KCaBO3 in C2/c; r2SCAN; volume: 13.4 Å³/atom
cubic Cu4IBr3 in P-43m; r2SCAN+rVV10; volume: 23.3 Å³/atom
NiTi2O5 in Cmc21; r2SCAN+U; volume: 11.3 Å³/atom
Li2CdSnS4 in Pmn21; HSE06; volume: 22.9 Å³/atom; vs measured: volume = 22.48 Å³/atom (296 K, diffraction)
monoclinic Si3I8 in C2; rev-vdW-DF2; volume: 39.0 Å³/atom
Tl4SnS4 in P-421c; r2SCAN+rVV10; volume: 30.1 Å³/atom; vs measured: Tl4SnS4 (P21/c): volume = 28.52 Å³/atom (293 K, diffraction)
monoclinic Cs3PO3S in P2_1/m; r2SCAN; volume: 26.4 Å³/atom
rhombohedral Li3Fe5O12 (lithium iron oxide) in R3; r2SCAN; volume: 9.1 Å³/atom
tetragonal TiCuSi2 (titanium copper silicide) in P4/nmm; r2SCAN; volume: 13.6 Å³/atom
monoclinic CoMnO3 (cobalt manganese oxide) in C2/m; PBE+U; volume: 10.9 Å³/atom
rhombohedral LaMg3As3 (lanthanum magnesium arsenide) in R-3; r2SCAN; volume: 25.8 Å³/atom
rhombohedral CsYS2 (cesium yttrium sulfide) in R3m; HSE06; volume: 29.2 Å³/atom